Calculated properties

Calculations on TiPd$_{3}$SiGe (space group P$\bar{6}$m2) with mBEEF yield a calculated energy gap of 0.00 eV.
Calculations on Ba$_{3}$ZnAs$_{2}$O (space group P4/mmm) with hybrid DFT (HSE06) yield a calculated energy gap of 1.09 eV.
With hybrid DFT (HSE06), we obtain for Y$_{2}$GeC (space group P6$_{3}$/mmc) a calculated energy gap of 0.00 eV.
With DFT (r2SCAN), we obtain for Li$_{3}$VO$_{4}$ (lithium orthovanadate) (space group I$\bar{4}$2m) a calculated energy gap of 4.43 eV. As measured, Li3VO4 (Pmn21) has an optical gap of 3.87 eV (single crystal, UV-visible transmission edge).
Calculations on Ba$_{2}$Fe$_{2}$O$_{5}$ (dibarium ferrite) (space group P4/mmm) (up-down-up-down spin configuration) with hybrid DFT (HSE06) (remark: doubtful) yield a calculated energy gap of 1.56 eV.
Calculations on Ag7Ge (space group Fm-3m) with vdW-DF2 yield a calculated energy gap of 0.00 eV.
With hybrid DFT (HSE06), we obtain for Y$_{2}$Hf$_{3}$N$_{4}$ (space group P$\bar{3}$m1) (lattice fixed to that of Sc$_{2}$Hf$_{3}$N$_{4}$) a calculated energy gap of 0.00 eV.
Calculations on ilmenite-type zinc metastannate (space group R$\bar{3}$) with hybrid DFT (HSE06) yield a calculated energy gap of 3.37 eV. In experiments on it, the band gap is 3.7 eV (powder, optical absorption).
With PBE0, we obtain for Zn4S3Te (space group R3m) (at 2 GPa) a calculated energy gap of 1.90 eV.
Calculations on cubic sodium thioantimonate with hybrid DFT (HSE06) yield a calculated energy gap of 3.01 eV.
With HSEsol, we obtain for tiemannite (mercury selenide) a calculated energy gap of 0.00 eV. As measured, it has a band gap of 0.0 eV (zero-gap material).
Calculations on Cu$_{6}$SnTeS$_{8}$ (space group F$\bar{4}$3m) with DFT (PBEsol) yield a calculated energy gap of 0.00 eV.
With r2SCAN-L, we obtain for V$_{5}$RhIn$_{2}$ (space group P$\bar{4}$m2) (+1.5% [100]/[001] shear strain) a calculated energy gap of 0.00 eV.
Calculations on C$_{26}$H$_{26}$I$_{2}$N$_{2}$S$_{3}$ (space group P$\bar{1}$) with HSE06+D3(BJ) yield a calculated energy gap of 1.52 eV.
Calculations on In$_{3}$AsSb$_{2}$ (space group P$\bar{3}$m1) (+1.6% uniaxial strain parallel to [0001]) with hybrid DFT (HSE06) yield a calculated energy gap of 0.00 eV.
With r2SCAN+D4, we obtain for Pr2O2S (space group P-3m1) (remark: doubtful: so small a gap may close between the k-points) a calculated energy gap of 0.10 eV.
With hybrid DFT (HSE06), we obtain for Sn$_{2}$Zn$_{3}$Se$_{3}$Te$_{2}$ (space group R$\bar{3}$m) a calculated energy gap of 0.00 eV.
With SCAN, we obtain for HfTi$_{7}$N$_{8}$O$_{4}$ (space group Imm2) a calculated energy gap of 1.08 eV.
Calculations on BaTiSe3 (space group P3m1) with hybrid DFT (HSE06) yield a calculated energy gap of 1.17 eV. Experiment gives BaTiSe3 (P31c) a band gap of 0.2 eV (lowest absorption edge in polarised infrared transmission).
Calculations on Sr$_{3}$CaO$_{4}$ (space group Cmmm) with PBE0 yield a calculated energy gap of 5.52 eV.
Calculations on HfTiAsP (space group P6$_{3}$mc) with PBEsol+DMFT yield a calculated energy gap of 0.00 eV.
Calculations on Al2NP (space group R3m) (at 4 GPa) with LC-ωPBE (remark: doubtful) yield a calculated energy gap of 5.23 eV.
Calculations on GeSiO$_{4}$ (space group I4$_{1}$md) (-1.5% equibiaxial strain in (001)) with hybrid DFT (HSE06) yield a calculated energy gap of 5.50 eV.
With DFT (r2SCAN), we obtain for LuInS$_{3}$ (space group Cmc2$_{1}$) (lattice fixed to that of ScInS$_{3}$) a calculated energy gap of 2.31 eV.
With DFT (LDA), we obtain for MgZnSn (space group P6$_{3}$/mmc) (lattice fixed to that of MgZnGe) (remark: doubtful: it relaxed to a cell whose proportions differ from the given one's by over 8%) a calculated energy gap of 0.00 eV.
Calculations on Si (silicon) (space group C2/m) with r2SCAN+rVV10 yield a calculated energy gap of 0.38 eV. In the lab, Si (Fd-3m) shows a band gap of 1.17 eV (indirect).
With sX-LDA, we obtain for AuCuIn$_{2}$O$_{2}$Se$_{2}$ (space group P$\bar{4}$m2) (lattice fixed to that of AuCuBi$_{2}$O$_{2}$Se$_{2}$) a calculated energy gap of 0.00 eV.
With rev-vdW-DF2, we obtain for PbZnTe$_{2}$ (space group Amm2) a calculated energy gap of 0.00 eV.
With hybrid DFT (HSE06), we obtain for Cd$_{3}$Sn$_{2}$SSe$_{4}$ (space group R3m) a calculated energy gap of 0.71 eV.
With DD-r2SCANH, we obtain for tellurite (tellurium dioxide) (+1.6% uniaxial strain parallel to [001]) a calculated energy gap of 4.13 eV. In the lab, unstrained TeO2 (Pbca) shows an optical gap of 3.7 eV (optical absorption).
Calculations on Al$_{5}$P$_{2}$AsSb$_{2}$ (space group R3m) (R3m-ordered, unlike-pair fraction 21%) with M06 yield a calculated energy gap of 1.59 eV.
With SG4, we obtain for Mg$_{4}$NiPdGe$_{2}$ (space group P$\bar{6}$m2) a calculated energy gap of 0.00 eV.